| Formula | Space group | Functional | Magnetization M [μB per atom] | expt. |
|---|---|---|---|---|
| Pd8InB | P3m1, trigonal | PBEsol | 0.00 | - |
| WTc2Ge | Fm-3m, cubic | r2SCAN | 0.00 | - |
| barium metavanadate (BaV2O6) | Pbcn, orthorhombic | r2SCAN | 0.00 | - |
| Zn17Zr17TaN36 | Cm | r2SCAN | 0.00 | - |
| half-Heusler YAuSn | - | r2SCAN | 0.00 | - |
| CaThTe2 | P4/mmm, tetragonal | r2SCAN+rVV10 | 0.00 | - |
| six-layer hexagonal barium ruthenium trioxide | - | r2SCAN | 0.40 | BaRuO3 (3C cubic perovskite, Pm-3m): saturation moment per atom 0.16 μB |
| doubly ordered perovskite NaLaMgWO6 | P2_1, monoclinic | r2SCAN+U | 0.00 | - |